Crystal	Space group	Case	Method	Remark	Mean atomic volume [Å^3/atom]	lab value
C₆H₁₄AgN₄O₁₂	P-1, No. 2	-	r2SCAN+D3(BJ)	-	9.1	-
SnIrMn₂Sc₃Ge₂	Amm2, No. 38	uniaxial [010] strain of +1.5%	PBEsol	-	17.1	-
Al₃CuCo₃	R3m, No. 160	uniaxial [0001] strain of +1.5%	PBEsol	doubtful	12.4	-
GaAlBe₂Si₂P₆	P1, No. 1	-	MACE-MPA-0 (machine-learned potential)	-	18.1	-
Pb₂SrBa₃O₆	P-3m1, No. 164	-	r2SCAN	-	20.6	-
C₇H₈Cl₂O₄	C2, No. 5	-	r2SCAN+D3(BJ)	-	11.2	volume 11.42 Å³/atom (100 K, diffraction)
AlLiO₂	Cm, No. 8	-	r2SCAN	-	11.4	AlLiO2 (P41212): volume 10.43 Å³/atom (345 K, diffraction)
Cs2BaPb2Te4	C2/m	-	PBEsol	-	42.3	-
Zn₂PbO₃	Immm, No. 71	P = 5 GPa	PBEsol	-	12.0	-
wurtzite MnTe	-	biaxially strained by +2% in the (10-10) plane	PBEsol	not the ground state	31.1	unstrained MnTe (P63/mmc): volume 26.62 Å³/atom (diffraction)
GaIn₃As₄	Amm2, No. 38	-	PET-MAD-S 1.6 (machine-learned potential)	-	28.4	-
NiMn₇	Pmmm, No. 47	-	PBEsol	doubtful	10.5	-